Computed values

We ran PBEsol on AuNiSb (F4̄3m, cubic) (remark: without LO-TO splitting) and found that its highest phonon wavenumber at q = 0 (without LO–TO splitting) is 212 cm^-1.
We ran EAM (force field) on MgAgAl4 (C2/m) (+1.6% biaxial strain in the (001) plane) (remark: without LO-TO splitting) and found that its highest phonon wavenumber at q = 0 (without LO–TO splitting) is 324 cm^-1.
We ran HSE06 on InGa3AlAs2Sb3 (Cm) (at 1.5 GPa) (remark: without LO-TO splitting) and found that its highest phonon wavenumber at q = 0 (without LO–TO splitting) is 340 cm^-1.
When barium metaantimonate (BaSb₂O₆) (P4/mmm, tetragonal) ((001) in-plane biaxial strain of +1%) is calculated with r²SCAN (remark: without LO-TO splitting), the highest phonon wavenumber at q = 0 (without LO–TO splitting) is 914 cm^-1.
We ran PBEsol on SiC (Imm2) (+1.5% biaxial strain in the (001) plane) (remark: without LO-TO splitting) and found that its highest phonon wavenumber at q = 0 (without LO–TO splitting) is 881 cm^-1. In the lab, unstrained SiC (3-layer polytype, F-43m) shows a highest zone-centre phonon of 795 cm⁻¹ (Raman).
We ran HSE06 on TiCuIn (P6₃/mmc, hexagonal) (remark: without LO-TO splitting) and found that its highest phonon wavenumber at q = 0 (without LO–TO splitting) is 230 cm^-1.
We ran r2SCAN+rVV10 on HPbSeCl (C2/m) (+3% biaxial strain in the (001) plane) (remark: without LO-TO splitting) and found that its highest phonon wavenumber at q = 0 (without LO–TO splitting) is 2381 cm^-1.
When MgIn8 (I4/mmm) is calculated with HSE06 (remark: without LO-TO splitting), the highest phonon wavenumber at q = 0 (without LO–TO splitting) is 150 cm^-1.
We ran MACE-MPA-0+D3(BJ) (machine-learned potential) on ZrSe2Br2 (C2/m) (-1.2% biaxial strain in the (001) plane) (remark: without LO-TO splitting) and found that its highest phonon wavenumber at q = 0 (without LO–TO splitting) is 278 cm^-1.
When YCoAl₂ (Cmcm, orthorhombic) (at the lattice parameters of YCoIn₂) is calculated with MACE-MPA-0 (machine-learned potential) (remark: without LO-TO splitting), the highest phonon wavenumber at q = 0 (without LO–TO splitting) is 230 cm^-1.
When ordered Hf₀.₅Ti₁.₅GeC₃ (P3m1, trigonal) is calculated with PBEsol (remark: without LO-TO splitting), the highest phonon wavenumber at q = 0 (without LO–TO splitting) is 750 cm^-1.
When ordered SnS₀.₄Te₀.₆ (Cm, monoclinic) ((001) in-plane biaxial strain of +2%) is calculated with PBEsol (remark: without LO-TO splitting), the highest phonon wavenumber at q = 0 (without LO–TO splitting) is 207 cm^-1.
We ran PET-OMat-S+D3(BJ) (machine-learned potential) on RbTaSe₂ (P6̄m2, hexagonal) (remark: without LO-TO splitting) and found that its highest phonon wavenumber at q = 0 (without LO–TO splitting) is 266 cm^-1.
When In2PbI4 (C2/m) is calculated with PBEsol (remark: without LO-TO splitting), the highest phonon wavenumber at q = 0 (without LO–TO splitting) is 96 cm^-1.
We ran r²SCAN on Ta₃Te (Pm3̄n, cubic) (remark: without LO-TO splitting) and found that its highest phonon wavenumber at q = 0 (without LO–TO splitting) is 224 cm^-1.
We ran HSE06 on TaW3 (Immm) (-2% biaxial strain in the (001) plane) (remark: without LO-TO splitting) and found that its highest phonon wavenumber at q = 0 (without LO–TO splitting) is 237 cm^-1.
We ran PET-OMat-S (machine-learned potential) on Cu₂In₄SbPS₄ (C222, orthorhombic) (remark: without LO-TO splitting) and found that its highest phonon wavenumber at q = 0 (without LO–TO splitting) is 301 cm^-1.
When ordered Hf₀.₅Ti₁.₅SiC₃ (P3m1, trigonal) is calculated with PBEsol (remark: without LO-TO splitting), the highest phonon wavenumber at q = 0 (without LO–TO splitting) is 790 cm^-1.
We ran r²SCAN on YInSe₂ (R3̄m, rhombohedral) (remark: without LO-TO splitting) and found that its highest phonon wavenumber at q = 0 (without LO–TO splitting) is 201 cm^-1.
When RhTeS₂ (C2/m, monoclinic) ((001) in-plane biaxial strain of +0.8%) is calculated with PBEsol (remark: without LO-TO splitting), the highest phonon wavenumber at q = 0 (without LO–TO splitting) is 359 cm^-1.
When ordered Ga₀.₇₅Al₀.₂₅P₀.₂₅As₀.₇₅ (Amm2, orthorhombic) (+1.5% biaxial strain parallel to (001), zero out-of-plane strain) is calculated with PET-OMAD-S+D3(BJ) (machine-learned potential) (remark: without LO-TO splitting), the highest phonon wavenumber at q = 0 (without LO–TO splitting) is 366 cm^-1.
When Zr₂PtNiGe₂ (R3m, rhombohedral) is calculated with MACE-MPA-0 (machine-learned potential) (remark: without LO-TO splitting), the highest phonon wavenumber at q = 0 (without LO–TO splitting) is 233 cm^-1.
When Hg₃SSe₂ (I4̄m2, tetragonal) (at the lattice parameters of Cd₃SSe₂) is calculated with LDA (remark: without LO-TO splitting), the highest phonon wavenumber at q = 0 (without LO–TO splitting) is 248 cm^-1.
When Ba₂HfS₂Se₂ (I4/mmm, tetragonal) ((001) in-plane biaxial strain of +1.2%) is calculated with rVV10+SOC (remark: without LO-TO splitting), the highest phonon wavenumber at q = 0 (without LO–TO splitting) is 315 cm^-1.
When ordered HgSe₀.₄Te₀.₆ (R3m, rhombohedral) ([11̄00] axis strained uniaxially by -0.75%) is calculated with SevenNet-l3i5 (machine-learned potential) (remark: without LO-TO splitting), the highest phonon wavenumber at q = 0 (without LO–TO splitting) is 157 cm^-1.
We ran PBEsol on Cd4SnTe5 (I4/mmm) (remark: without LO-TO splitting) and found that its highest phonon wavenumber at q = 0 (without LO–TO splitting) is 127 cm^-1.
We ran LDA on ordered W₀.₅Mo₀.₅Pt (Pmmm, orthorhombic) (remark: without LO-TO splitting) and found that its highest phonon wavenumber at q = 0 (without LO–TO splitting) is 204 cm^-1.
We ran CHGNet 0.3.0 (machine-learned potential) on Cu₂NiO₂ (P3̄m1, trigonal) (remark: doubtful: it relaxed to a cell whose proportions differ from the given one's by over 8%; without LO-TO splitting) and found that its highest phonon wavenumber at q = 0 (without LO–TO splitting) is 462 cm^-1.
We ran PBEsol on Ti₃Cu (Fm3̄m, cubic) (remark: without LO-TO splitting) and found that its highest phonon wavenumber at q = 0 (without LO–TO splitting) is 207 cm^-1.
We ran r²SCAN on Ca₂LaNbO₆ (R3, rhombohedral) (external pressure of 8 GPa) (remark: without LO-TO splitting) and found that its highest phonon wavenumber at q = 0 (without LO–TO splitting) is 755 cm^-1.
When GeSi5 (Imm2) (at 2 GPa) is calculated with r²SCAN (remark: without LO-TO splitting), the highest phonon wavenumber at q = 0 (without LO–TO splitting) is 520 cm^-1.
When InPt2Si2 (C2/m) is calculated with r²SCAN (remark: without LO-TO splitting), the highest phonon wavenumber at q = 0 (without LO–TO splitting) is 407 cm^-1.